DFT results

BEEF-vdW run on PtSbSe (010) surface (space group Pmn2_1, orthorhombic), 20.7 Å slab finished: calculated energy band gap = 0.00 eV
HSE06 run on AlIn3P4 (11-20) surface (space group R-3m, rhombohedral), 3.8 Å slab finished: calculated energy band gap = 0.51 eV [experiment: AlIn3P4 (alloy, P63mc): band gap 2.05 eV (nanostructure, 300 K, cathodoluminescence)]